Calculated properties

rhombohedral magnesium platinum silicide Mg2Pt3Si (space group R-3m), Pb_Mg defect, 1 of 8 replaced / PET-OMat-S (machine-learned potential) / energy of substitution: 1.88 eV
tetragonal copper thallium indium sulfide Cu2TlInS4 (space group I-4), Cd_In defect, 1 of 4 replaced / PBEsol / energy of substitution: 0.40 eV
tetragonal Pt2Ni3Pd3Ge4Si4 (space group I4mm) / PBEsol / theoretical density: 9.651 g/cm3 / average nearest-neighbor distance: 2.397 Å / lattice parameter a: 4.722 Å / unit-cell edge length c: 19.88 Å / average distance d_avg from Ni to the 6 nearest atoms: 2.458 Å / average distance d_avg from Pd to the 6 nearest atoms: 2.541 Å
tetragonal lanthanum rhodium aluminum germanide La2Rh4AlGe3 (space group P-4m2), V_Rh (q = 0) defect (site 3 of 3), 30 atoms per supercell, pure elements as reference / HSE06 (remark: doubtful: it includes the strain energy of another functional's geometry) / formation enthalpy: 1.95 eV
(11-20) hexagonal Sc4ZnC2Bi surface (space group P-6m2), slab thickness = 5.0 Å / PBEsol / electronic density of states near the Fermi level (within about 0.2 eV): 0.737 states/eV per atom
(11-20) hexagonal lanthanum tantalum silicide LaTaSi3 surface (space group P6_3/mmc), slab thickness = 9.3 Å / r2SCAN+SOC / electronic density of states near the Fermi level (within about 0.2 eV): 0.648 states/eV per atom
intermetallic Mg2AuAg, (110) slab, roughly 9 Å in thickness, outermost Ag sites occupied by Cu / HSE06 (remark: doubtful) / work function φ: 3.90 eV
YbIn (space group Pm-3m) / r2SCAN / lattice parameter a: 3.771 Å; vs lab value: a = 3.808 Å (diffraction)
tetragonal intermetallic Ca2MgGa3Al4 (space group P-4m2), Mg_Ca (q = 0) defect, 30 atoms/cell / optB86b-vdW / electronic density of states near the Fermi level (within about 0.4 eV): 0.308 states/eV per atom
(110) tetragonal intermetallic VCo4Al5 surface (space group P4/mmm), slab thickness = 7.9 Å / HSE06 / electronic density of states near the Fermi level (within about 0.2 eV): 0.313 states/eV per atom
(110) tetragonal intermetallic CdSnBi2 surface (space group I-42d), slab thickness = 9.5 Å / mBEEF / electron affinity χ: 4.39 eV
(010) monoclinic calcium zinc silicide Ca3Zn2Si4 surface (space group C2/m), slab thickness = 6.1 Å / r2SCAN+rVV10 (remark: doubtful: the cell's symmetry or starting geometry may have kept it from a lower structure) / electronic density of states near the Fermi level (within about 0.2 eV): 0.391 states/eV per atom
tetragonal intermetallic V4CrCo (space group P4/mmm) / r2SCAN / lattice parameter a: 2.903 Å / unit-cell edge length c: 8.748 Å
tetragonal Cr17SiAl9 (space group I4mm) / PBEsol / electronic density of states near the Fermi level (within about 0.4 eV): 0.772 states/eV per atom
ZrTi6Ge4 (space group R-3m), (0001) surface, 21.1 Å film / HSE06 / theoretical band gap Eg: 0.00 eV
tetragonal intermetallic Ti4ZnAl11 (space group P4mm) / optB88-vdW / electronic density of states near the Fermi level (within about 0.4 eV): 0.376 states/eV per atom
(100) monoclinic intermetallic Mn4GaAl5 surface (space group C2/m), slab thickness = 5.9 Å / MACE-MPA-0 (machine-learned potential) / surface formation energy: 1.71 J/m2
(11-20) trigonal intermetallic CoNi4Cu3 surface (space group P3m1), slab thickness = 3.7 Å / PBEsol / theoretical band gap Eg: 0.00 eV
monoclinic potassium rubidium tin iodide KRbSnI6 (space group Pc) / rSCAN (remark: doubtful: it includes the strain energy of another functional's geometry) / E_f: -1.15 eV atom⁻¹
tetragonal calcium palladium zinc germanide Ca2Pd4ZnGe3 (space group P-4m2) / r2SCAN / electronic density of states near the Fermi level (within about 0.4 eV): 0.477 states/eV per atom
Y3RhPd2In2Sn (space group Amm2), (010) surface, 6.6 Å film / HSE12s (remark: doubtful: it includes the strain energy of another functional's geometry) / surface formation energy: 1.38 J/m2
(110) tetragonal intermetallic Fe3CoPtNi surface (space group P4mm), slab thickness = 3.7 Å / PBEsol / surface formation energy: 2.49 J/m2
(110) tetragonal intermetallic Sc5RuPd4 surface (space group P4/mmm), slab thickness = 6.9 Å / r2SCAN+SOC (remark: doubtful: it includes the strain energy of another functional's geometry) / surface formation energy: 1.50 J/m2
monoclinic copper iron cobalt germanide CuFeCoGe2 (space group P2/c), Au_Cu defect, 1 of 6 replaced / HSE06 / energy of substitution: 0.78 eV